DFT results

Calculations on tetragonal Cs2CuAuCl2Br4 in No. 139 with HSE06 hybrid DFT yield a calculated maximum bandgap in the neighbourhood of the Fermi energy of 2.112 eV and a calculated gap between the highest occupied and lowest unoccupied levels of 0.997 eV.
Calculations on the (100) surface of tetragonal Ti2Pd2In intermetallic in No. 127 (slab thickness = 11.0 Å) with HSE06 hybrid DFT yield a density of states within about 0.2 eV of the Fermi energy of 0.604 states/eV per atom.
Calculations on the (001) surface of SnGe in Pmma (12.3 Å film, hydrogen-capped) with r2SCAN meta-GGA yield a calculated electronic band gap of 0.2 eV.
With r2SCAN+SOC, we obtain for a (010)-oriented monoclinic WMoSiGe3 surface in No. 8 (slab thickness = 9.8 Å) (remark: doubtful: it includes the strain energy of another functional's geometry) a surface energy γ of 2.2 J/m^2.
Calculations on a (100)-oriented monoclinic tin germanide SnGe3 surface in No. 10 (H-capped slab of thickness 13.6 Å) with r2SCAN meta-GGA (remark: doubtful: a label or description may not fit the structure that was computed) yield an electron affinity χ of 4.3 eV.
With r2SCAN meta-GGA, we obtain for monoclinic BaAl2O4 (barium monoaluminate) in No. 11 a heat of formation of -3.2 eV/atom. Experiment gives BaAl2O4 (P63) a formation enthalpy of -2324 kJ/mol (298 K, Kubaschewski's thermochemical tables).
With mBEEF, we obtain for Sr-site Hf (HfSr) (site 3 of 3) in monoclinic Sr5CaZn6 intermetallic in No. 12 (1 of 15 replaced) (remark: doubtful: it includes the strain energy of another functional's geometry) an energy of substitution of 0.7 eV.
With r2SCAN meta-GGA, we obtain for a neutral Te-on-Pd antisite defect (TePd) (site 4 of 4) in tetragonal palladium nickel telluride Pd9Ni2Te in No. 123 (24-atom supercell, elemental reference states) (remark: doubtful: the cells may be in different spin or electronic states, so their differences needn't come from the stated change) an E_form of -0.5 eV.
Calculations on Mo-site vanadium in tetragonal Ti3MoRuCo intermetallic in No. 99 (1 of 4 replaced) with PET-OMat-S (machine-learned potential) yield an energy of substitution of 0.2 eV.
With SCAN+rVV10, we obtain for a neutral vacancy on the Si sublattice (VSi) (next to 2 Ge and 2 Si) in orthorhombic GeSi3 in No. 25 (supercell of 32 atoms, under germanium-rich conditions) (remark: doubtful: it includes the strain energy of another functional's geometry) an E_form of 3.6 eV.
Calculations on a neutral vacancy on the Cd sublattice (VCd) (site 4 of 4) in monoclinic Cd4SnS3Te2 in No. 8 (calculated in a cell of 30 atoms) with DFT (PBEsol) yield a density of states within about 0.4 eV of the Fermi energy of 0.233 states/eV per atom.
With r2SCAN+SOC, we obtain for a (11-20)-oriented rhombohedral barium gold phosphide Ba2AuP surface in No. 160 (slab thickness = 11.4 Å) (remark: doubtful: it includes the strain energy of another functional's geometry) a surface energy γ of 0.4 J/m^2.